Task: estimate the GGA-PBEsol result for the (110) face of zinc-blende aluminum nitride (12.4 Å film).
Answer: surface formation energy 2.44 J/m^2

Task: estimate the PW91 result for a neutral Ga vacancy (site 2 of 3) in trigonal InGa3As2Sb2 (P3m1) (under +1.6% of biaxial strain in the (0001) plane, 32-atom cell) (remark: doubtful).
Answer: total magnetization of the cell 0.964 Bohr magnetons

Q: What does GGA-PBEsol give for CaAlAs (P3m1)?
A: The density of states within about 0.4 eV of the Fermi energy is 0.119 states/eV per atom.

Q: What does GGA-PBE give for the (100) surface of YRu2P2 (I4/mmm) (10.0 Å film) (remark: doubtful: it includes the strain energy of another functional's geometry)?
A: The surface formation energy is 1.83 J/m^2.

Task: estimate the HSE06@PBE result for a Te-on-S substitution (site 2 of 2) in monoclinic MoSeS (molybdenum sulfide selenide) (C2/m) (1 in 8).
Answer: theoretical largest energy gap near the Fermi level 1.179 eV and theoretical E_LUMO − E_HOMO 1.179 eV
In the lab, MoSeS (Janus 1H monolayer, P3m1) shows an optical gap of 1.75 eV (monolayer, 77 K, photoluminescence).

Task: estimate the PET-MAD-S 1.6+D3(BJ) (machine-learned potential) result for monoclinic W2Se3Te (P2_1/m).
Answer: modulus of rigidity (Hill average) 28.08 GPa, Young's modulus (Voigt–Reuss–Hill average) 68.99 GPa and ν_VRH 0.229

Q: What does GGA-PBEsol give for a neutral Sr vacancy (6-fold site) in alpha-Sr3P2O8 (R-3m) (52-atom cell, from the pure elements)?
A: The formation energy is 10.58 eV.

Q: What does DFT-LDA give for GaB3P4 (P-43m)?
A: The theoretical band-gap energy is 0.34 eV.

Task: estimate the HSEsol result for trigonal InGaS2 (P-3m1).
Answer: theoretical largest energy gap near the Fermi level 1.820 eV and theoretical E_LUMO − E_HOMO 1.820 eV

Task: estimate the GGA-PBEsol result for the (010) surface of ZrTiSiGe (P21/m) (5.6 Å film).
Answer: workfunction 3.91 eV

Task: estimate the PET-MAD-S 1.6 (machine-learned potential) result for cubic La4Ag8Mg3In (Pm-3m).
Answer: E_f -0.30 eV/atom

Task: estimate the GGA-PBE result for Ta3Ga (Pm-3n).
Answer: atomic volume 17.5 Å^3/atom

Task: estimate the PBE+D3(BJ) result for monoclinic TaVO5 (P2_1/m).
Answer: lattice constant a 6.476 angstrom, unit-cell parameter b 3.754 angstrom, length of lattice vector c 6.998 angstrom, ρ 6.089 g/cc, average nearest-neighbour interatomic distance 1.794 angstrom and conventional unit-cell parameter β 90.45 deg

Q: What does PBE+D3(BJ) give for monoclinic MgSn3O4 (Cm)?
A: The theoretical minimum direct band gap is 1.374 eV.

Q: What does r²SCAN give for a F-on-O substitution (4-fold site) in M'-type yttrium tantalate (1 in 16) (remark: doubtful: it includes the strain energy of another functional's geometry)?
A: The ΔE_sub is 1.51 eV.

Q: What does HSEsol give for the (11-20) face of rhombohedral BaYbPBr (R3m) (4.4 Å film) (remark: 4f levels left out)?
A: The EA is 1.92 eV.